DFT results

ZrTa2SiC4 (space group #156) was studied in PBEsol (remark: without LO-TO splitting), where its top optical phonon equals 701 cm-1.

Within r²SCAN, a neutral In vacancy defect (site 1 of 4) in SrMg2In9 (space group #123) (24-atom supercell, elemental reference states) is found to have a defect formation energy of 0.21 eV.

Neutral antisite Ga on the Rh sublattice (next to 4 Ga, 1 Ge and 8 Rh) in Rh5Ga2Ge (space group #55) (supercell of 32 atoms) was studied in r²SCAN, where its density of states within about 0.4 eV of the Fermi level equals 0.477 states/eV per atom.

Within SevenNet-0 (machine-learned potential), Mo3B4 (space group #71) is found to have an energy of formation of -0.54 eV/atom.

A Ge atom occupying a Si lattice site (site 1 of 2) in MoSi7C8 (space group #119) (1 in every 14 substituted) was studied in LDA, where its density of states within about 0.4 eV of the Fermi level equals 0.259 states/eV per atom, its net spin moment of the cell equals 0.000 μB and its largest spin moment on one atom equals 0.000 μB.

Within r²SCAN, Hg substituting for Ga (site 1 of 3) in InGa3As4 (space group Pm) (1 in 12) is found to have a lattice constant a of 6.758 Å, a lattice constant b of 4.058 Å, a lattice constant c of 7.115 Å, a mean distance from the doped site to its 4 nearest neighbours of 2.616 Å and a change in volume per atom of 1.122 %.

A Br atom occupying a S lattice site (next to 3 Mg and 3 Pb) in Mg2Pb3S3Se2 (space group #12) (1 in every 9 substituted) was studied in HSE06, where its theoretical widest gap near the Fermi level equals 0.790 eV and its theoretical gap between filled and empty levels equals 0.000 eV.

Nb2RuSi2 (space group #127) was studied in PBEsol (remark: without LO-TO splitting), where its top optical phonon equals 449 cm-1.

Si substituting for Ge in Pd6Ge2As (space group P31m) (1 in 12) was studied in r2SCAN+rVV10, where its density of states within about 0.4 eV of the Fermi level equals 0.249 states/eV per atom.

Sb substituting for Te (site 1 of 2) in ScInTe2 (space group R3m) (1 in 14) was studied in SG4, where its density of states within about 0.4 eV of the Fermi level equals 0.158 states/eV per atom.

Within AM05, a Nb atom occupying a W lattice site in TaWMo3 (space group #107) (1 in every 5 substituted) is found to have a density of states within about 0.4 eV of the Fermi level of 0.445 states/eV per atom.

Within PBEsol, Y3Se2 (10-11) (space group #167) (11.3 Å thick) is found to have a surface energy of 0.93 J/m2.

Within WC, Fe3Ge (space group #221) is found to have a density of states within about 0.2 eV of the Fermi level of 0.757 states/eV per atom, a mean Fermi velocity of 2.323 10⁵ m/s, a spin polarisation near the Fermi level of -62.12 % and a largest spin moment on one atom of 2.127 μB. As measured, Fe3Ge (Pm-3m) has an ordered moment of 2.2 μB (for Fe, by magnetisation measurements).

β-manganese pyrovanadate (space group #12) was studied in r2SCAN+rVV10 (remark: doubtful: it includes the strain energy of another functional's geometry), where its energy of formation equals -2.46 eV/atom.

Within MACE-MPA-0 (machine-learned potential), a neutral O vacancy defect (next to 2 Ir and 1 Ru) in RuIr3O8 (space group #148) (24-atom supercell, elemental reference states) is found to have a defect formation energy of 3.61 eV.

Within SevenNet-l3i5 (machine-learned potential), a Se atom occupying an O lattice site (4-fold site) in perovskite lanthanum titanium trioxide (space group #62) (1 in every 24 substituted) is found to have a substitution energy of 4.90 eV.